First-principles data

| Crystal | Symmetry | Case | lab value | Theory | Remark | Result |
|---|---|---|---|---|---|---|
| orthorhombic zirconium(IV) molybdate | - | uniaxially strained by +2% along [001] | unstrained ZrMo2O8 (Pmn21): volume = 17.87 Å³/atom (diffraction) | PBEsol | - | volume per atom 18.2 Å3/atom |
| Ga3Se2Te | Cm | - | - | rVV10 | - | bulk elastic modulus 28 GPa |
| orthorhombic-I hafnium dioxide | - | - | HfO2 (phase not stated): formation enthalpy = -1113 kJ/mol, or -3.845 eV/atom (298 K) | MS-PBEl | - | formation energy per atom -3.48 eV per atom |
| BaN4Sn2Sr | I-4 | uniaxially strained by +1% along [110] | - | AM05 | doubtful | one-third of the trace of the high-frequency dielectric tensor 6.632; long-wavelength refractive index n∞ averaged over polarisation directions 2.575 |
| AsOCl | P4/nmm | on the lattice of SbOCl | - | SCAN+rVV10 | - | theoretical smallest valence-to-conduction band gap at the same k-point 1.661 eV |
| As7Mg4Sb | P1 | - | - | PET-OMat-S (machine-learned potential) | - | volume per atom 28.6 Å3/atom |
| WAlS3O | P-1 | - | - | r2SCAN | - | polycrystalline transverse sound velocity 3.014 km s⁻¹; Debye characteristic temperature from elastic data 378.8 K |
| In2O2Sr2Te3 | C2/m | - | - | PBEsol | doubtful | low-frequency dielectric constant 32.2 |